Within PET-OMat-S (machine-learned potential), LiFePO4 (Pnma) (remark: not the ground state) is found to have an atomic volume of 10.8 Å^3/atom. In the lab, it shows a volume of 10.41 Å³/atom (diffraction).
fcc cobalt was studied in GGA-PBEsol (remark: doubtful), where its elastic stiffness c12 equals 192.5 GPa, its ν (Hill average) equals 0.293 and its polycrystalline longitudinal elastic wave velocity v_l equals 6.421 km/s. As measured, it has a C12 of 160 GPa (298 K) and a Poisson's ratio of 0.337 (β (fcc), 298 K). As measured, Co (P63/mmc) has a longitudinal speed of sound of 5.73 km/s (polycrystal).
Within GGA-PBEsol, Ta3SiC4 (P-43m) is found to have a formation energy of 0.14 eV atom⁻¹.
Within r²SCAN, TiV3O8 (Cm) is found to have an atomic volume of 11.4 Å^3/atom.
pirquitasite (silver zinc tin sulfide) (I-4) was studied in GGA-PBEsol, where its shear sound speed (polycrystalline) equals 1.945 km/s and its θ_D from elastic constants equals 232.1 K.
Within HSEsol, Ga2AlN3 (P3m1) (+3% biaxial strain in the (0001) plane) is found to have a computed E_g of 3.16 eV. Experimentally, Ga2AlN3 (alloy, P63mc) has a band gap of 4.09 eV (film, photoluminescence peak).
Within GGA-PBEsol, AuAg2In (Fm-3m) is found to have an average DOS within approximately ±0.2 eV of the Fermi level of 0.282 states/eV per atom and a Fermi velocity averaged over the Fermi surface of 12.76 10⁵ m/s.
Within GLLB-SC, chalcopyrite ZnGeP2 (I-42d) is found to have a hole effective mass m_h* harmonically averaged over directions of 0.217 m_0. Experiment gives it a hole mass of 0.5 m_e (chalcopyrite).